Simulation summary

Calculations on BaSnTeO6 in #149 with HSE06 yield a calculated band gap of 4.58 eV.
Calculations on InAlSb2 in I-42d (start: r²SCAN) with GW (G₀W₀@r2SCAN) yield a calculated band gap of 1.40 eV.
Calculations on PaVO5 in #62 with HSE06 yield a calculated band gap of 4.45 eV.
Calculations on SOD-zinc(II) oxide with an optimally tuned hybrid with spin-orbit coupling yield a calculated band gap of 3.63 eV. Measurements on ZnO (phase not stated) find a band gap of 3.35 eV (bulk, listed as optical band gap).
With HSE06, we obtain for strontium metatantalate (SrTa2O6) in #225 a calculated band gap of 3.77 eV. When SrTa2O6 (Pnma) is measured, the band gap is 4.4 eV (powder, diffuse-reflection absorption spectroscopy).
Calculations on Cs3LiAg2TeS2 in #63 with HSE06+D3 yield a calculated band gap of 1.92 eV.
With HSE06, we obtain for Sr4SiTeSe in #24 a calculated band gap of 1.36 eV.
Calculations on K2WO(O2)F4 in #36 with HSE06 yield a calculated band gap of 5.22 eV.